First-principles data

| Crystal | Space group | Method | Result | measured |
|---|---|---|---|---|
| ReP3 | Pnma | HSE06 hybrid DFT | calculated least direct gap 0.55 eV | - |
| Zr3TiO8 | I-42m | r²SCANh | calculated least direct gap 4.95 eV; calculated band gap with spin-orbit coupling 4.84 eV; density 5.66 g/cm³; energy above competing phases 23 meV/atom | - |
| SrPdTeO6 | P312 | HSE06 hybrid DFT | calculated least direct gap 3.49 eV | - |
| ScAsO3 | Pnma | HSE06 hybrid DFT | calculated least direct gap 3.71 eV; density 4.70 g/cm³; energy above competing phases 105 meV/atom | - |
| YInTe3 | Cmc21 | HSE06+D3 | calculated least direct gap 1.19 eV; density 6.01 g/cm³; energy above competing phases 103 meV/atom | - |
| CuCdAlS3 | Cm | HSE06 hybrid DFT | calculated least direct gap 1.94 eV; density 3.99 g/cm³; energy above competing phases 30 meV/atom | - |
| stannite copper cadmium germanium sulfide | - | HSE06 hybrid DFT | calculated least direct gap 1.60 eV; calculated band gap with spin-orbit coupling 1.59 eV | Cu2CdGeS4 (Pmn21): band gap = 2.04 eV (powder, external quantum efficiency edge); Cu2CdGeS4 (wurtz-stannite, Pmn21): band gap = 2.0 eV (300 K, average or recommended value) |
| KI3 (potassium triiodide) | Pnma | HSE06 hybrid DFT | calculated least direct gap 2.71 eV | - |